First-principles data

Crystal; Symmetry; Case; Theory; Calculated E_gap [eV]; measured
ordered AuZn2Ge0.5Si0.5; P-6m2; -; HSE06; 0.00; -
ordered In0.2Al0.8P0.6As0.4; R3m; at 4.5 GPa; HSE06; 1.71; -
Sn2Cu; Fm-3m; on the lattice of PdSn2; HSE06; 0.00; -
BaSrGa4O8; P-31m; -; GW (G0W0@r2SCAN); 5.10; -
AuPbAs; R3m; -; GW (G0W0@r2SCAN); 0.39; -
ordered Be2Zn0.5Cd0.5Se3; P1; -; HISS; 3.82; -
ReFe2Ni; P4/mmm; at 2.5 GPa; r2SCAN; 0.00; -
ordered CdSiP0.5Sb0.5As; C2; -1% uniaxial strain along [010]; HSE06; 1.32; -
ordered In0.25Al0.75P; Pmm2; -; rev-vdW-DF2; 1.50; -
zincblende zinc monosulfide; -; +1% biaxial strain in the (111) plane; r2SCAN; 2.59; unstrained ZnS (F-43m): band gap 3.7 eV (295 K, optical transmission)
CO2; R-3c; at 3 GPa; HISS; 9.78; -
Tl2MgSiSe4; I-42m; -1% biaxial strain in the (001) plane; SCAN; 0.88; -
TiGeO4; Cmmm; -; HSE06; 2.88; -
ordered Hf0.5Zr0.5O2; Cmmm; -; WC; 3.59; -
KPbSeI; R3m; -; HSE06; 2.79; -
VCu3S4; P-43m; -; r2SCAN; 0.00; band gap 1.55 eV (powder, optical spectroscopy)
ordered Hf0.5Zr0.5GeO4; Cm; -; LDA; 3.63; -
ordered Ba0.25Sr0.75Mg; Im-3m; -; HSE06; 0.00; -
ordered Si0.5Ge0.5; C2/m; -; r2SCAN; 0.74; Si0.5Ge0.5 (alloy, amorphous): optical gap 1.43 eV (film, hydrogenated a-Si,Ge:H, about 50 at.% Ge, magnetron sputtered, Tauc plot)
Ag8Pd; I4/mmm; -; WC; 0.00; -
In3GaSe2S2; R3m; +1.5% uniaxial strain along [11-20]; r2SCAN+D3(BJ); 1.00; -
ordered CuIn0.5Ga0.5SeS; Fmm2; -; B3LYP; 1.38; CuIn0.5Ga0.5SeS (alloy, I-42d): band gap 1.56 eV (nanostructure, 295 K, optical absorption)
ordered Cd0.5Zn0.5GeBi2; I-4; -; r2SCAN+SOC; 0.00; -
Cu5Ge; R32; +1.6% biaxial strain in the (0001) plane; WC; 0.00; -